DFT results

1. cubic MgZrRhZn (F$\bar{4}$3m): GGA-PBEsol computed band gap 0.0 eV
2. Sc4PtCu2Al (R-3m), (11-20) surface, 11.5 Å film: HISS computed band gap 0.0 eV
3. L21 ScPd$_2$In(110) surface, 6.9 Å thick film: HISS computed band gap 0.0 eV
4. HfTi3As2P2 (P3m1), (11-20) surface, 5.3 Å film: GGA-PBEsol computed band gap 0.0 eV
5. monoclinic TaNb$_6$Mo$_2$(100) surface (C2/m), 14.6 Å thick film: HSE06 hybrid DFT computed band gap 0.0 eV
6. ThAsS (P4/nmm), (100) surface, 7.9 Å film: HSEsol computed band gap 0.8 eV
7. hexagonal MgYAl(10$\bar{1}$0) surface (P6$_3$/mmc), 13.1 Å thick film: GGA-PBEsol computed band gap 0.0 eV
8. wolframite-type gallium tantalate(001) surface (P2/c), 9.9 Å thick film: GGA-PBEsol computed band gap 2.9 eV; vs lab value: bulk GaTaO4 (P2/c): band gap = 4.61 eV (powder, diffuse reflectance)
9. orthorhombic Sn$_3$GeTe$_4$ (Amm2): revTPSS computed band gap 0.0 eV
10. orthorhombic Sc$_5$Co$_2$In$_4$(100) surface (Pbam), 11.2 Å thick film: GGA-PBEsol computed band gap 0.0 eV
11. Ti3TaIn2 (P-3m1), (11-20) surface, 9.3 Å film: r2SCAN meta-GGA computed band gap 0.0 eV
12. monoclinic MnAlB (C2/m): HSE06 hybrid DFT computed band gap 0.7 eV
13. rhombohedral Mg$_2$Zn$_3$Se$_2$Te$_3$(11$\bar{2}$0) surface (R3m), 8.5 Å thick film: GGA-PBEsol computed band gap 1.9 eV
14. Rh$_2$InSn, thin film exposing the (100) face, t$_{film}$ ≈ 9 Å, surface ∥ parent {110}_cubic, outermost In → Mg: r2SCAN meta-GGA computed band gap 0.0 eV
15. IrAsTe, (010) film, about 12 Å thick, with S for the outermost Te: HSE06 hybrid DFT computed band gap 1.5 eV
16. hexagonal Sc$_2$PAs(11$\bar{2}$0) surface (P6$_3$/mmc), 9.4 Å thick film: AM05 computed band gap 0.0 eV
17. hexagonal RhCu$_3$Ga$_3$ (P6$_3$/m): r2SCAN meta-GGA computed band gap 0.0 eV
18. rhombohedral Ga$_2$NAs(11$\bar{2}$0) surface (R3m), 3.6 Å thick film: WC computed band gap 2.2 eV
19. cubic Ca$_3$AlO (Pm$\bar{3}$m): LDA (VWN) computed band gap 0.0 eV
20. tetragonal BaAl$_2$Te$_4$(101) surface (P4/nbm), 5.2 Å thick film: HSE06 hybrid DFT computed band gap 2.8 eV
21. NaAcPo2 (R-3m), (11-20) surface, 4.8 Å film: GGA-PBEsol computed band gap 1.9 eV
22. monoclinic Ta$_2$Nb$_2$TiC$_5$ (C2/m): AM05 computed band gap 0.0 eV
23. trigonal Cd$_2$ZnS$_2$Te(11$\bar{2}$0) surface (P3m1), 6.2 Å thick film: HSE06 hybrid DFT computed band gap 2.4 eV
24. tetragonal Sr$_3$PbTe$_4$(110) surface (P4/mmm), 13.1 Å thick film: HSE06 hybrid DFT computed band gap 2.2 eV
25. NiIn6Bi2 (P-62m), (10-10) surface, 13.8 Å film: GGA-PBEsol computed band gap 0.0 eV
26. ZrNi2In5 (I4/mmm), (100) surface, 4.3 Å film: r2SCAN meta-GGA computed band gap 0.0 eV
27. hexagonal CsNiI$_3$(10$\bar{1}$0) surface (P6$_3$/mmc), 6.8 Å thick film: HSEsol (remark: not the ground state) computed band gap 2.4 eV; vs lab value: bulk CsNiI3 (P63/mmc): optical gap = 1.47 eV (powder, diffuse reflectance)
28. orthorhombic strontium carbonate (Ama2): HSE06 hybrid DFT computed band gap 6.3 eV
29. tetragonal TiNbPdZn(110) surface (P4mm), 7.9 Å thick film: HSE06 hybrid DFT computed band gap 0.0 eV
30. Ca6Pd2Ge (P-62m), (10-10) surface, 6.7 Å film: optB88-vdW computed band gap 0.0 eV
31. trigonal Ac$_2$SiBr$_2$ (P$\bar{3}$m1), free-standing 2D crystal, 3L: rVV10 computed band gap 0.4 eV
32. Zr3RuFe2 (P4/mmm): HSE06 hybrid DFT computed band gap 0.0 eV